Simulation summary

Compound; Symmetry; Case; Theory; Remark; Result; lab value
FePdSc₂; P4/mmm; -; r²SCAN; -; volume 16.3 Å^3/atom; -
CsInS₂; R3̄m; -; MACE-MPA-0 (machine-learned potential); without LO-TO splitting; highest optical phonon frequency at Γ 261 cm-1; -
Ca₂CdP₂; P3m1; -; r²SCAN; doubtful: two programs disagree under PBEsol; κ_lat ⊥ c at room temperature 2.234 W/m·K; -
Al₂GaN₃; I4̄m2; -2% equibiaxial strain in (001); LDA; doubtful; harmonic mean of the directional hole effective masses 0.631 m_0; -
TiCu2Ga; F-43m; -; PBEsol; -; computed band gap E_g 0.00 eV; -
CoGeMnZr; F4̄3m; under biaxial strain of +3% in the (001) plane, other dimensions fixed; r²SCAN; -; "strain energy 32.34 meV/atom; mean in-plane normal stress in the tension-positive convention 11.90 GPa"; -
Ga₂GeS; R3̄m; -; HSE06; -; computed band gap E_g 0.00 eV; -
Cs2Rb6TeSe3; Fmm2; -; PBEsol; -; "orientationally averaged electronic relative permittivity ε_r,∞ 3.511; orientationally averaged refractive index in the long-wavelength limit 1.874"; -
TaTiW2; P2/m; -; r²SCAN; -; mean distance between the titanium site and the 8 closest atoms 2.772 Å; -
Au₂NiZn; P4mm; -; HSE06; doubtful: it includes the strain energy of another functional's geometry; formation energy -0.09 eV/atom; -
MgZn3S2Te2; R3m; on the lattice of CdZn3S2Te2; r²SCAN; -; "average distance from each atom to its closest neighbor 2.468 Å; mean distance between the magnesium site and the 4 closest atoms 2.719 Å"; -
SnZr₃; P6₃/mmc; -; r2SCAN+SOC; -; DOS within ~0.2 eV of E_F 0.806 states/eV per atom; -
chalcopyrite AlCuS₂; -; -; PBEsol+D3(BJ)+U; -; volume 17.6 Å^3/atom; volume = 18.38 Å³/atom (diffraction)
AgCdCuS₄Si; I4̄; -; PBEsol; -; effective mass of electrons 0.17 m_0; -
Li₂O₄SbTl; I4̄2m; -; HSE06; -; computed band gap E_g 2.81 eV; -
Rb2AgSb; Cmcm; -; vdW-DF-cx; -; volume 36.7 Å^3/atom; -
InN₄ScY₂; Cmmm; uniaxial strain ε = -3% along [010]; r²SCAN; -; volume 13.3 Å^3/atom; -
AlCoH₂O₄; Cm; -; RS-DDH; -; computed band gap E_g 4.18 eV; -
CdHg₂MgSe₄; I4̄2m; uniaxial strain ε = +1.6% along [100]; PBEsol; without LO-TO splitting; highest optical phonon frequency at Γ 271 cm-1; -
CTe₂; Pa3̄; -; HSE06+D3; without LO-TO splitting; highest optical phonon frequency at Γ 1132 cm-1; -
OSr; P6₃mc; at the lattice parameters of BaO; r²SCAN; doubtful: two programs disagree under PBEsol; ε(0) 12.5; unstrained OSr (Fm-3m): static permittivity = 13
Mg2Cd4ZnS7; R3m; -; PET-MAD-S 1.6+D3(BJ) (machine-learned potential); -; incompressibility 63 GPa; -
Ca₃Ga₂O₆; I4/mmm; P = 6 GPa; HSE06; -; computed band gap E_g 3.54 eV; -
Bi₂CdSe₂Te₂; C2; -; PET-OMat-S (machine-learned potential); -; "Voigt–Reuss–Hill shear modulus 9.21 GPa; E_Hill 23.99 GPa; Poisson's ratio from the Hill-averaged bulk and shear moduli 0.302; aggregate compressional wave velocity V_P 2.189 km/s; polycrystalline shear wave velocity 1.167 km/s; Debye temperature from elastic wave velocities 120.9 K"; -